Simulation summary

compound, space group, case, method, cell volume per atom [A^3/atom], experiment
violarite (FeNi2S4), No. 227, -0.75% equibiaxial strain in (111), PBEsol, 14.0, unstrained FeNi2S4 (Fd-3m): volume 15.14 Å³/atom (diffraction)